Calculated properties

We ran HSE06 hybrid DFT on MoTi₂Zr₄PaSe₁₆ (C2/m, monoclinic) and found that its calculated E_gap is 1.1 eV.

When CuYTe₂ (P3̄m1, trigonal) is calculated with DD-r²SCANH with spin-orbit coupling, the calculated E_gap is 1.4 eV. Experimentally, CuYTe2 (low-temperature trigonal, P-3m1) has a band gap of 0.6 eV (ceramic).

We ran HSE06 hybrid DFT on NbSbO₅ (Cc, monoclinic) and found that its calculated E_gap is 4.1 eV.

We ran G0W0 with spin-orbit coupling on B₄As₃S₄ (P3̄, trigonal) and found that its calculated E_gap is 1.9 eV.